Simulation summary

According to r²SCAN, LaTaO4 (P2/c, #13) has a heat of formation of -3.52 eV per atom.
According to r²SCAN, CsB12N12(N3) (P1) has a heat of formation of -1.19 eV per atom.
According to r²SCAN, Mg2RhSi2 (C2/m, #12) has a heat of formation of -0.50 eV per atom.
At the r²SCAN level, SiC (Pnnm, #58) shows a heat of formation of -0.26 eV per atom. As measured, SiC (F-43m) has a formation enthalpy of -73.1 kJ/mol (give or take 0.033, at 298 K).
According to r²SCAN, monoclinic double perovskite Sr2DyTaO6 has a heat of formation of -3.48 eV per atom.
According to r²SCAN+U, Cu3GeTa3O11 (R-3c) has a heat of formation of -2.31 eV per atom.
At the r²SCAN level, AlBO3 (C2/c) shows a heat of formation of -2.90 eV per atom.
At the r²SCAN level, Hf2SiN4 (Fd-3m, #227) shows a heat of formation of -1.42 eV per atom.
According to r²SCAN, KNa3Li4(O2)4 (P-3m1, #164) has a heat of formation of -1.37 eV per atom.
According to HSE, K2Na2CaP14 (R-3, #148) has a heat of formation of -0.40 eV per atom.
According to r²SCAN+rVV10, K2(NO3)(N3) (Amm2, #38) has a heat of formation of -0.65 eV per atom.
According to SCAN, Tl2Nb2O7 (I2_12_12_1, #24) has a heat of formation of -2.13 eV per atom.
According to r²SCAN+rVV10, BaPdAs2O7 (C2/m, #12) has a heat of formation of -1.66 eV per atom.
At the HSE level, SnSe (Ama2, #40) shows a heat of formation of -0.42 eV per atom. In experiments on SnSe (Pnma), the formation enthalpy is -88.6 kJ/mol, or -0.459 eV/atom.
At the r²SCAN level, HgSiN2 (I-42d) shows a heat of formation of -0.34 eV per atom.
According to r²SCAN, KSbP2S6 (P2_1, #4) has a heat of formation of -0.58 eV per atom.
At the r²SCAN+U level, HoCuO3 (Pnma, #62) shows a heat of formation of -2.33 eV per atom.
According to r²SCAN, La6Al14Sn20Sb19 (P-3m1, #164) has a heat of formation of -0.40 eV per atom.
At the r²SCAN level, BeSeO4 (I-4, #82) shows a heat of formation of -1.43 eV per atom. In the lab, BeSeO4 (phase not stated) shows a formation enthalpy of -892.4 kJ/mol (298 K).
According to r²SCAN+D4, W6Mo (R-3m, #166) has a heat of formation of 0.00 eV per atom.
At the r²SCAN+rVV10 level, CaGeSe2 (Pm, #6) shows a heat of formation of -1.25 eV per atom.
According to r²SCAN+U, FePd15O16 (Fmmm) has a heat of formation of -0.70 eV per atom.
According to r²SCAN+U, CuPt2AuO6 (Cmmm, #65) has a heat of formation of -0.54 eV per atom.
At the r²SCAN level, MnFeNi2B3 (Pnma, #62) shows a heat of formation of -0.28 eV per atom.